Experimentally, WB (Cmcm) has a resistivity of 86 μΩ cm (β). At the DFT (r2SCAN) level, orthorhombic WB shows a bulk resistivity at room temperature of 13.0 μΩ·cm.

At the DFT (r2SCAN) level, Ca4Cu3Zn (Pmm2) shows a bulk resistivity at room temperature of 17.0 μΩ·cm.

At the DFT (r2SCAN) level, hexagonal ScPdGe (P-62m, #189) shows a bulk resistivity at room temperature of 49.0 μΩ·cm.

At the PBEsol with spin–orbit coupling level, cubic Li2AgSn (F-43m, #216) shows a bulk resistivity at room temperature of 9.0 μΩ·cm.

At the DFT (r2SCAN) level, fluorite-type PtSn2 (Fm-3m) shows a bulk resistivity at room temperature of 12.0 μΩ·cm.

According to DFT (r2SCAN), tetragonal SrPtGe3 (I4mm, #107) has a bulk resistivity at room temperature of 22.0 μΩ·cm.

At the DFT (PBEsol) level, orthorhombic Mn2CoSn3 (Cmmm, #65) shows a bulk resistivity at room temperature of 16.0 μΩ·cm.

According to DFT (r2SCAN), cubic Cu2HfIn (Fm-3m, #225) has a bulk resistivity at room temperature of 13.0 μΩ·cm.

At the DFT (r2SCAN) level, orthorhombic SrSn (Cmcm, #63) shows a bulk resistivity at room temperature of 46.0 μΩ·cm.

At the DFT (PBEsol) level, L10 MnIr shows a bulk resistivity at room temperature of 9.4 μΩ·cm.

At the DFT (r2SCAN) level, D019 YAl3 (P6_3/mmc, #194) shows a bulk resistivity at room temperature of 15.0 μΩ·cm.

In experiments on CuAl (C2/m), the resistivity is 8.7 μΩ cm (295 K). According to DFT (r2SCAN), eta2-CuAl has a bulk resistivity at room temperature of 4.8 μΩ·cm.

According to DFT (r2SCAN), rhombohedral Zr5C3N2 (R-3m, #166) has a bulk resistivity at room temperature of 13.0 μΩ·cm.

According to DFT (r2SCAN), WPt (Pmma) has a bulk resistivity at room temperature of 16.0 μΩ·cm.

At the PBEsol with spin–orbit coupling level, orthorhombic CuTe shows a bulk resistivity at room temperature of 32.0 μΩ·cm.

At the DFT (PBEsol) level, tetragonal Co5Ni4 (I4/mmm, #139) shows a bulk resistivity at room temperature of 2.1 μΩ·cm.

According to DFT (r2SCAN), NiAs-type CuSn has a bulk resistivity at room temperature of 5.9 μΩ·cm.

When AuZn (Pm-3m) is measured, the resistivity is 7.9 μΩ cm (298 K). According to DFT (r2SCAN), B2 AuZn (Pm-3m, #221) has a bulk resistivity at room temperature of 10.0 μΩ·cm.

At the DFT (r2SCAN) level, rhombohedral Sc4RhIr2 (R-3m, #166) shows a bulk resistivity at room temperature of 23.0 μΩ·cm.

According to DFT (r2SCAN), tetragonal YCu4Al8 (I4/mmm, #139) has a bulk resistivity at room temperature of 14.0 μΩ·cm.

According to DFT (PBEsol), cubic MnCuSb (F-43m, #216) has a bulk resistivity at room temperature of 64.0 μΩ·cm.

According to DFT (r2SCAN), cubic Ti4ON3 (Pm-3m, #221) has a bulk resistivity at room temperature of 28.0 μΩ·cm.

At the DFT (r2SCAN) level, orthorhombic MoCo2B4 (Immm, #71) shows a bulk resistivity at room temperature of 11.0 μΩ·cm.

At the PBEsol with spin–orbit coupling level, trigonal Y2PdPt3Al2 (P3m1, #156) shows a bulk resistivity at room temperature of 22.0 μΩ·cm.